Calculated properties

Task: estimate the r2SCAN result for Al3 Ba3 Ge1 Si2 [R32].
Answer: E_f -0.50 eV per atom

Q: What does LDA give for a sheet of HfZrS3Se [Cm] (1 layer) (remark: doubtful: it includes the strain energy of another functional's geometry)?
A: The E_f is -1.63 eV per atom.

Q: What does AM05 give for YNbO4 [P2/c]?
A: The E_f is -3.24 eV per atom.

Task: estimate the PBEsol result for O3 S1 Sn2 [R-3m].
Answer: E_f -1.27 eV per atom

Q: What does r2SCAN+rVV10 give for ordered Hf0.5Ti0.5O2 [C2/m]?
A: The E_f is -3.55 eV per atom.
Experiment gives HfTiO4 (orthorhombic alpha-PbO2 type, disordered, Pbcn) a formation enthalpy of -2034 kJ/mol (powder, 298 K, oxide-melt solution calorimetry with tabulated oxide enthalpies).

Task: estimate the PBE result for Ba1 Fe2 La1 O6 [Fm-3m] (remark: doubtful: it includes the strain energy of another functional's geometry).
Answer: E_f -2.24 eV per atom

Q: What does PBE give for Ga1 In1 S3 [R3c]?
A: The E_f is -0.50 eV per atom.

Q: What does optB86b-vdW give for S1 Se1 Sn3 Te1 [P3m1] (remark: doubtful: it includes the strain energy of another functional's geometry)?
A: The E_f is -0.45 eV per atom.

Q: What does MS2 give for ordered LiFeP0.25As0.75 [Amm2] (remark: doubtful: it includes the strain energy of another functional's geometry)?
A: The E_f is -0.40 eV per atom.

Q: What does optB88-vdW give for gallium oxide [R-3] (remark: doubtful: it includes the strain energy of another functional's geometry)?
A: The E_f is -2.00 eV per atom.
Measurements on Ga2O3 (C2/m) find a formation enthalpy of -261 kcal/mol (298 K).

Q: What does PBE give for InGa4Al3Sb6As2 [Pm] (remark: doubtful: it includes the strain energy of another functional's geometry)?
A: The E_f is -0.19 eV per atom.

Task: estimate the r2SCAN result for RbK5F6 [C2/m].
Answer: E_f -2.91 eV per atom

Task: estimate the PET-MAD-S 1.6+D3(BJ) (machine-learned potential) result for YGaInN3 [Cc].
Answer: E_f -0.87 eV per atom

Q: What does PBEsol give for ordered MgGa1.5Al0.5O4 [R-3m]?
A: The E_f is -2.45 eV per atom.

Q: What does MACE-MPA-0 (machine-learned potential) give for lanthanum aluminate [I4/mcm]?
A: The E_f is -3.46 eV per atom.
Measurements on LaAlO3 (R-3c) find a formation enthalpy of -3.7185 eV/atom (298 K).

Task: estimate the PET-MAD-S 1.6 (machine-learned potential) result for Hf1 N6 Ti1 Zr4 [Cm].
Answer: E_f -1.93 eV per atom

Q: What does LDA give for La1 Ni2 P2 [I4/mmm] (remark: doubtful: it includes the strain energy of another functional's geometry)?
A: The E_f is -1.03 eV per atom.

Q: What does PBEsol give for Al3InP2Sb2 [Fmm2]?
A: The E_f is -0.23 eV per atom.

Task: estimate the MACE-MPA-0 (machine-learned potential) result for Si5C3SnGe [Cm].
Answer: E_f 0.16 eV per atom

Task: estimate the r2SCAN+D3(BJ) result for an isolated sheet of indium monotelluride [P63/mmc] (1 layer).
Answer: E_f -0.39 eV per atom

Q: What does optB88-vdW give for Al1 Ga1 In1 O6 Sc1 [R3] (remark: doubtful: it includes the strain energy of another functional's geometry)?
A: The E_f is -2.69 eV per atom.

Task: estimate the r2SCAN result for w-boron nitride [P63mc] (remark: doubtful: it includes the strain energy of another functional's geometry).
Answer: E_f -1.34 eV per atom
Experimentally, it has a formation enthalpy of -263.2 kJ/mol, or -1.364 eV/atom (powder, 298.15 K, fluorine bomb calorimetry).

Q: What does r2SCAN give for Nb1 O4 Ti1 [P-421m] (remark: doubtful: it includes the strain energy of another functional's geometry)?
A: The E_f is -3.04 eV per atom.

Task: estimate the SevenNet-l3i5 (machine-learned potential) result for Ag1 Ba2 F6 Li1 [Fm-3m].
Answer: E_f -3.00 eV per atom